Sn7Si5 (space group P3m1), at 1.5 GPa
functional: PBE+D2
density of states N(E) averaged over approximately E_F ± 0.4 eV: 0.195 states/eV per atom

HfNb2N3 (space group I4/mmm), +2% uniaxial strain along [001]
functional: GGA-PBEsol
density of states N(E) averaged over approximately E_F ± 0.2 eV: 0.362 states/eV per atom
strain-induced change in total energy: 6.575 meV atom⁻¹
applied uniaxial stress (σ > 0 for tension): 9.534 GPa

Mn3Co2NiGe6 (space group Cmmm)
functional: PET-OMat-S (machine-learned potential)
heat of formation: -0.20 eV/atom

ordered W0.5Mo0.5O3 (space group P4/mmm)
functional: GGA-PBE
unit-cell parameter a: 3.826 Å
length of lattice vector c: 7.650 Å
crystallographic density D_x: 5.574 g/cc
mean nearest-neighbour distance: 1.911 Å

FeAgLiTe2 (space group C2/m)
functional: GGA-PBEsol
remark: not the ground state
unit-cell parameter a: 7.674 Å
b-axis lattice constant: 7.500 Å
length of lattice vector c: 5.337 Å
crystallographic density D_x: 5.629 g/cc
mean nearest-neighbour distance: 2.677 Å
conventional unit cell angle β: 125.1 degrees

AsMn2SbO6 (space group R3m), -1.5% biaxial strain in the (0001) plane
functional: GGA-PBEsol
total magnetic moment per atom: 0.80 μB/atom

AuNaBr3 (space group C2/m)
functional: GGA-PBE
mean bond length between the Na site and its 9 nearest neighbours: 3.558 Å

ZrHfSi2O8 (space group I-4m2)
functional: TASK
calculated lowest direct bandgap: 6.235 eV

SnGeSi2O8 (space group C2)
functional: GGA-PBE
hole effective mass m_h* harmonically averaged over directions: 3.663 m₀

YLaSe3 (space group P3m1)
functional: GW (G0W0@PBE)
calculated E_gap: 2.47 eV

AlBNP (space group R3m)
functional: PBE+D3
atomic volume: 11.5 A^3/atom

orthorhombic perovskite PbBaO3
functional: GGA-PBE
atomic volume: 16.4 A^3/atom
measured: volume 15.44 Å³/atom (diffraction)

Cs2AgSbBr6 double perovskite (space group Fm-3m), -3% biaxial strain in the (001) plane, other dimensions held
functional: GLLB-SC
calculated E_gap: 1.31 eV
measured: unstrained Cs2AgSbBr6 (double perovskite, Fm-3m): band gap 1.64 eV (indirect)

Zr2SrPbO6 (space group P4mm)
functional: GGA-PBE
crystallographic density D_x: 6.431 g/cc
mean nearest-neighbour distance: 2.168 Å
unit-cell parameter a: 4.161 Å
mean bond length between the Zr site and its 5 nearest neighbours: 2.079 Å

PdSr2O3 (space group Immm)
functional: GW (G0W0@PBE)
calculated lowest direct bandgap: 2.078 eV

Mo2W2Ge3Si5 (space group Amm2)
functional: RPBE
density of states N(E) averaged over approximately E_F ± 0.4 eV: 0.163 states/eV per atom

ZrHf2Sr3O9 (space group P4/mmm), -1.5% biaxial strain in the (001) plane
functional: GGA-PBEsol
atomic volume: 13.5 A^3/atom

Bi2MnSe4, 2D form
functional: r²SCAN
CBM depth below vacuum: 4.54 eV

Ni3Pd2PtSi3 (space group Amm2)
functional: GGA-PBE
unit-cell parameter a: 3.508 Å
b-axis lattice constant: 10.63 Å
length of lattice vector c: 6.188 Å
crystallographic density D_x: 9.617 g/cc
mean nearest-neighbour distance: 2.374 Å
shortest Pd–neighbor distance in the first coordination shell: 2.454 Å

TaO2H (space group P42/mmc), at 4.5 GPa
functional: GGA-PBE
unit-cell parameter a: 3.827 Å
length of lattice vector c: 7.719 Å
crystallographic density D_x: 6.285 g/cc
mean nearest-neighbour distance: 1.918 Å
mean bond length between the H site and its 2 nearest neighbours: 1.914 Å

Ba2OI2 (space group Cmmm)
functional: RPBE
heat of formation: -2.18 eV/atom

SrAg2O2 (space group I41/amd)
functional: GGA-PBEsol
hole effective mass m_h* harmonically averaged over directions: 0.473 m₀

CuZnNi2 (space group Fm-3m)
functional: PET-OMat-S (machine-learned potential)
atomic volume: 11.6 A^3/atom

Co2SiO4 (space group Fd-3m), +3% biaxial strain in the (001) plane, other dimensions held
functional: LDA
remark: doubtful: the average over energy may be far from the value at the Fermi level itself, and can even change the other way
density of states N(E) averaged over approximately E_F ± 0.4 eV: 0.617 states/eV per atom

Al4Se3S (space group P3m1)
functional: PET-MAD-S 1.6+D3(BJ) (machine-learned potential)
remark: without LO-TO splitting
ω_max(Γ): 449 1/cm

MgSn2Cd3O6 (space group P4mm)
functional: LDA
remark: doubtful
density of states N(E) averaged over approximately E_F ± 0.4 eV: 0.080 states/eV per atom

NbVO4 (space group I-4m2)
functional: GGA-PBEsol
density of states N(E) averaged over approximately E_F ± 0.2 eV: 0.575 states/eV per atom
spin polarization around the Fermi energy: 89.72 %
maximum spin magnetic moment on a single atom: 1.647 Bohr magnetons

CuS (space group P42/mmc), +0.8% uniaxial strain along [100]
functional: GGA-PBEsol
remark: doubtful
applied uniaxial stress (σ > 0 for tension): 0.579 GPa

RhHgPb4 (space group I422), -0.75% uniaxial strain along [100]
functional: r²SCAN
atomic volume: 25.4 A^3/atom

Ni2Co3Si10 (space group Immm), -1% biaxial strain in the (001) plane
functional: r²SCAN
unit-cell parameter a: 3.726 Å
b-axis lattice constant: 5.275 Å
length of lattice vector c: 19.00 Å
crystallographic density D_x: 5.113 g/cc
mean nearest-neighbour distance: 2.275 Å
shortest Ni–neighbor distance in the first coordination shell: 2.291 Å

Zr3Ti3C2N4 (space group Cm), +1% uniaxial strain along [010]
functional: GGA-PBEsol
atomic volume: 10.9 A^3/atom

TiNb4C2N3 (space group R-3m)
functional: PET-MAD-S 1.6 (machine-learned potential)
remark: without LO-TO splitting
ω_max(Γ): 601 1/cm